Simulation summary

Experiment gives HfN (Fm-3m) at ambient pressure a volume of 11.53 Å³/atom (diffraction).
Q: What does PBE give for rock-salt HfN (space group Fm-3m) (at 1.5 GPa)?
A: The atomic volume is 11.6 Å³ per atom.

Q: What does LDA give for tetragonal Ga2AlP3 (space group I-4m2) (on the lattice of Ga2AlAs3)?
A: The reciprocal of the direction-averaged inverse hole effective mass is 0.191 mₑ, the arithmetic mean of the Voigt and Reuss shear moduli is 47.87 GPa, the VRH Young's modulus is 109.7 GPa, the elastic constant C11 is 121.3 GPa and the elastic constant C12 is 6.09 GPa.

Q: What does PBE give for monoclinic Pt3NiSi4 (space group Pm) (-1.5% biaxial strain in the (001) plane, other dimensions held)?
A: The average nearest-neighbor distance is 2.375 Å, the shortest Ni nearest-neighbour distance is 2.347 Å and the longest Ni–neighbour distance in the first coordination sphere is 2.850 Å.

Task: estimate the PBEsol result for Sr2CdFeO4 (space group I4/mmm).
Answer: magnetic moment per atom 0.40 Bohr magnetons per atom

Q: What does r²SCAN give for cubic Mg2Co2OF6 (space group Fd-3m)?
A: The maximum spin magnetic moment on a single atom is 2.740 Bohr magnetons.

Task: estimate the PBE result for cubic Sc6Y2CN (space group Fm-3m).
Answer: lowest zone-center optical phonon frequency (negative if imaginary) 82.48 1/cm

Task: estimate the r²SCAN+rVV10 result for In5P4As (space group I-4).
Answer: computed E_gap 0.68 eV

Task: estimate the PBE result for GeSi2O6 (space group C222).
Answer: atomic volume 14.9 Å³ per atom

Task: estimate the r²SCAN result for trigonal Cd3Se2Te (space group P3m1).
Answer: computed minimum direct band gap 0.622 eV

Q: What does GFN1-xTB (tight binding) give for rhombohedral ZrGeSi4N8 (space group R3m)?
A: The reciprocal of the direction-averaged inverse hole effective mass is 1.034 mₑ, the arithmetic mean of the Voigt and Reuss shear moduli is 135.9 GPa, the VRH Young's modulus is 335.4 GPa, the elastic constant C11 is 397.5 GPa and the elastic constant C12 is 97.69 GPa.

In experiments on NiO (Fm-3m), the shear modulus is 90.77 GPa (single crystal, 298 K) and the Young's modulus is 231.9 GPa (single crystal, 298 K).
Q: What does PET-OMat-S (machine-learned potential) give for NiO (space group P42/mmc)?
A: The arithmetic mean of the Voigt and Reuss shear moduli is 33.15 GPa, the VRH Young's modulus is 92.23 GPa, the elastic constant C11 is 266.5 GPa, the elastic constant C12 is 54.79 GPa, the elastic constant C13 is 75.57 GPa and the elastic constant C33 is 339.9 GPa.

Q: What does HSE06@PBE give for trigonal GeSi3O8 (space group P3m1)?
A: The computed E_gap is 6.53 eV.

Task: estimate the CHGNet 0.3.0 (machine-learned potential) result for cubic Cs2PdAuF6 (space group Fm-3m).
Answer: atomic volume 18.4 Å³ per atom

Q: What does WC give for tetragonal NaCuBr2 (space group P4/mmm)?
A: The atomic volume is 21.3 Å³ per atom.

Task: estimate the LDA result for hexagonal Mn2SeTe (space group P-6m2).
Answer: average Fermi velocity 2.992 10⁵ m/s and maximum spin magnetic moment on a single atom 3.844 Bohr magnetons

Q: What does r²SCAN+rVV10 give for Ba2ZrPbO6 (space group Fm-3m) (-0.75% biaxial strain in the (111) plane)?
A: The conduction-band effective mass is 0.37 mₑ.

Task: estimate the PBEsol result for orthorhombic V3Mn3Sn2 (space group Amm2) (+1.6% biaxial strain in the (001) plane, other dimensions held).
Answer: magnetic moment per atom 0.39 Bohr magnetons per atom

Measurements on unstrained BaRu2As2 (I4/mmm) find a band gap of 0 eV (a metal, no gap).
Task: estimate the PBE result for ThCr2Si2-type BaRu2As2 (-2.25% biaxial strain in the (001) plane).
Answer: computed E_gap 0.00 eV

Task: estimate the PBEsol result for monoclinic Ge3Sn (space group P21/m) (+1.6% biaxial strain in the (001) plane).
Answer: atomic volume 26.2 Å³ per atom

Task: estimate the PBE result for orthorhombic MnGeO4 (space group Cmmm) (-1% biaxial strain in the (001) plane).
Answer: reciprocal of the direction-averaged inverse hole effective mass 1.643 mₑ, maximum spin magnetic moment on a single atom 2.620 Bohr magnetons, ΔE vs. the undeformed cell 2.526 meV/atom and half-trace of the in-plane stress tensor (compression negative) -3.840 GPa

Task: estimate the PBEsol+D3 result for orthorhombic In2BP2As (space group Imm2) (remark: doubtful: the gap is so narrow that the bands may be inverted).
Answer: conduction-band effective mass 0.29 mₑ

Q: What does HSE06@PBE give for rhombohedral Li6MoO6 (space group R-3)?
A: The computed E_gap is 4.30 eV.

Q: What does LDA give for orthorhombic Ru2TiAl3 (space group Pmmm)?
A: The density of states within about 0.4 eV of the Fermi energy is 0.555 states/eV per atom.

Q: What does PBEsol give for hexagonal In2GaAlO6 (space group P-6m2) (+1% biaxial strain in the (0001) plane)?
A: The ΔE vs. the undeformed cell is 2.104 meV/atom and the half-trace of the in-plane stress tensor (compression negative) is 3.016 GPa.